cristobalite-type AlPO4 (space group I-4), +1.5% uniaxial strain along [100] / r2SCAN / energy relative to the unstrained cell 0.159 meV/atom / uniaxial stress, positive in tension 0.755 GPa
Au2ZnSiS2Te2 (space group C2) / HSE06 / density 6.234 g/cm³ / mean distance to the nearest neighbour 2.358 Å / lattice constant a 14.16 Å / lattice constant b 5.234 Å / lattice constant c 5.876 Å / β of the conventional cell 99.20 °
monoclinic K₆Hg₃O (space group C2/m), 3 GPa / PBEsol / lowest optical phonon at the zone centre (negative if imaginary) 13.51 cm⁻¹
monoclinic B₄N₃P (space group Cm), (001) in-plane biaxial strain of -1.5% / r2SCAN / volume 7.1 Å³ per atom
cubic TiMn₂Ga (space group Fm-3m) / r2SCAN (remark: doubtful) / volume 14.2 Å³ per atom
InGaN2 (space group R3m), at 16 GPa / TASK / calculated band gap 1.28 eV; vs measured: In0.5Ga0.5N (alloy, wurtzite, P63mc): band gap = 1.75 eV (film, 295 K, optical absorption)
tetragonal Pb₄SeTe₃ (space group P4/mmm), (110) in-plane biaxial strain of +3% / MACE-MPA-0 (machine-learned potential) / energy relative to the unstrained cell 17.26 meV/atom / mean in-plane stress, positive in tension 2.508 GPa
IrRh3 (space group Cmmm) / r2SCAN / lattice constant a 5.389 Å / lattice constant b 7.624 Å / lattice constant c 2.693 Å / density 15.04 g/cm³ / mean distance to the nearest neighbour 2.693 Å
tetragonal CrMoPd₈ (space group P4/m), keeping the CrMoNi₈ lattice / BEEF-vdW / density of states within about 0.2 eV of the Fermi level 0.719 states/eV per atom
triclinic Gd₃CuO₆ (space group P-1) / LDA+U / electron effective mass 1.95 electron masses
monoclinic SnHgTeSe (space group Cm) / PET-MAD-S 1.6 (machine-learned potential) / formation energy -0.19 eV per atom
monoclinic Ba₂Lu₂Ag₂SeS₅ (space group Cm) / MACE-MPA-0 (machine-learned potential) / bulk modulus 54 GPa
cubic YAlF₆ (space group Fm-3m) / PBEsol / Poisson's ratio (Hill average) 0.308 / longitudinal speed of sound in a polycrystal 7.146 km/s / transverse speed of sound in a polycrystal 3.761 km/s / elastic Debye temperature 500.3 K
rhombohedral BaLa₂SnO₆ (space group R3) / r2SCAN+SOC / calculated smallest direct gap 4.064 eV
monoclinic B₂AsP (space group Cm) / r2SCAN / highest zone-centre vibration of the computed cell 772.6 cm⁻¹ / energy of mixing from BP and BAs in the P63mc structure 15.34 meV/atom
TiCrNiAl (space group F-43m), +2.4% uniaxial strain along [001], other dimensions held / AM05+SOC / calculated band gap 0.00 eV
B2 YCd (space group Pm-3m) / r2SCAN / volume 26.1 Å³ per atom; vs measured: volume = 25.72 Å³/atom (diffraction)
orthorhombic ZrTiNbN₃ (space group Imm2) / HSE06 / density of states within about 0.2 eV of the Fermi level 0.286 states/eV per atom
monoclinic Hg₂Zn₄TeSSe₄ (space group C2), applied [100]–[010] shear of +1.2% / PET-MAD-S 1.6 (machine-learned potential) / energy relative to the unstrained cell 0.353 meV/atom / shear stress 0.378 GPa
GaBr2I (space group P63/mmc) / r2SCAN (remark: without LO-TO splitting) / highest zone-center phonon 198 cm⁻¹
rhombohedral perovskite LaGaO₃, (0001) in-plane biaxial strain of +1.2% / r2SCAN / energy relative to the unstrained cell 4.097 meV/atom / mean in-plane stress, positive in tension 4.569 GPa
trigonal In₄Al₂P₃As₃ (space group P3m1), 4 GPa / HSE06 / volume 23.9 Å³ per atom
tetragonal SrTiPt₂Ga (space group I-4m2), (001) in-plane biaxial strain of -1.5% / PBEsol / calculated band gap 0.00 eV
Ga3AlPAs3 (space group Pmm2), -0.75% uniaxial strain along [010] / DD-r2SCANH / calculated smallest direct gap 1.951 eV